Pb2AlBiO6 [I4/m, no. 87] | OFR2 | calculated lowest direct bandgap 1.054 eV
GeFBr [C2/m, no. 12] | rev-vdW-DF2 | unit-cell edge length a 10.45 Å | unit-cell parameter b 3.856 Å | unit cell dimension c 7.254 Å | density ρ 3.991 g/cm³ | avg. NN distance rNN 2.177 Å | cell angle beta (conventional cell) 102.5 °
Sr4Sb2O [I4mm] | PBEsol | mean atomic volume 30 Å³ per atom
MnFe2Zn3 [Cmmm] | PBEsol | density ρ 8.198 g/cm³ | avg. NN distance rNN 2.564 Å | unit-cell edge length a 3.644 Å | unit-cell parameter b 10.91 Å | unit cell dimension c 3.695 Å | Zn-site bond length averaged over the 12 nearest neighbours 2.587 Å
VPd7 [Fm-3m, no. 225] | PBEsol+DMFT | largest local d moment surviving at long times in the paramagnet 1.553 μ_B | instantaneous d-shell moment (maximum over sites) 2.385 μ_B | quasiparticle mass renormalisation 1.623
C30H18 [C2/c], at 6 GPa | non-SCC DFTB+LJ (tight binding) | electron effective mass 2.67 m0
RbBrI6 [R-3m] | PBEsol | mean atomic volume 46 Å³ per atom
Sc6TeSSe [Cm] | r2SCAN | calculated electronic band gap 0.0 eV
Cu2CdSnS4 [Pmm2, no. 25] | PBEsol | E_form -0.4 eV atom⁻¹
ZrFeCoSi [P4222, no. 93] | PET-OMat-S (machine-learned potential) | E_form -0.3 eV atom⁻¹
MgHg3Se4 [C2/m] | HSE06 | E_form -0.4 eV atom⁻¹
Fe3RhSi4 [R3, no. 146] | r2SCAN (remark: doubtful; without LO-TO splitting) | ω_max(Γ) 444 cm-1
Sc4SiSe2S [Pmmm, no. 47] | OFR2 | N(E) within ~0.4 eV of EF 0.418 states/eV per atom
Au8Zn2In [C2/m, no. 12] | MACE-MPA-0 (machine-learned potential) | E_form -0.1 eV atom⁻¹
TaFePt2 [I4/mmm], spins parallel | PBEsol | net spin moment 0.6 μ_B/atom
Al8P5As3 [Amm2], on the lattice of Al8P5Sb3 | mBJ (remark: doubtful) | electron effective mass 0.38 m0
InB6As7 [R3, no. 146] | PBEsol | mh* (harmonic average over directions) 0.240 m0 | VRH shear modulus G 95.52 GPa | VRH Young's modulus 226.3 GPa | elastic stiffness coefficient c11 254.4 GPa | elastic stiffness coefficient c12 53.38 GPa
FeSeO [P21/c], at 20 GPa | r2SCAN | calculated electronic band gap 1.1 eV
CaAl2ZrO6 [P4/mmm, no. 123] | mBJ | mh* (harmonic average over directions) 0.926 m0
Cd4Pb3S6Se [R3m, no. 160] | HSE06 (remark: doubtful: it includes the strain energy of another functional's geometry) | E_form -0.6 eV atom⁻¹
Ti3Ga [Cmcm] | r2SCAN | E_form -0.4 eV atom⁻¹
BiGa3N4 [Pmm2, no. 25] | PBEsol (remark: without LO-TO splitting) | ω_max(Γ) 650 cm-1
Hf3SnC2 [P63/mmc, no. 194] | BEEF-vdW | mean atomic volume 16 Å³ per atom
MgLa2Te4 [R-3m, no. 166] | optPBE-vdW | E_form -1.3 eV atom⁻¹
NaO2Cl [C2/c, no. 15] | r2SCAN | mean atomic volume 15 Å³ per atom
Cu2NF [I41/amd, no. 141] | LDA (remark: doubtful: it includes the strain energy of another functional's geometry) | E_form -0.2 eV atom⁻¹
layered perovskite Sr2Nb2O7 [Cmc21, no. 36], [100] axis strained uniaxially by -2% | HSE06 | calculated lowest direct bandgap 4.604 eV [experiment: unstrained Sr2Nb2O7 (layered perovskite, Cmc21): band gap = 3.87 eV (powder, UV-vis diffuse reflectance spectroscopy)]
B3AlP4 [Amm2, no. 38] | PET-OMat-S (machine-learned potential) | mean atomic volume 14 Å³ per atom
RbCd4P2As [R-3m, no. 166] | mBEEF | calculated lowest direct bandgap 0.206 eV
TiCo2Al5 [I4/mmm] | MACE-MPA-0 (machine-learned potential) | E_form -0.5 eV atom⁻¹
V2Co4PtGeSi4 [I4mm, no. 107], pressurized to 7.5 GPa | PBEsol+DMFT | largest local d moment surviving at long times in the paramagnet 0.364 μ_B | instantaneous d-shell moment (maximum over sites) 1.860 μ_B | quasiparticle mass renormalisation 1.395
Sn2VSe5S [Cm, no. 8] | rev-vdW-DF2 | net spin moment 0.0 μ_B/atom